PtPb (P63/mmc) | PBE0 | volume per atom: 22.1 Å³/atom; vs experiment: volume 21.49 Å³/atom (diffraction)
Mg7Si4O16H2 (C2) | HSEsol | theoretical VBM–CBM gap: 6.48 eV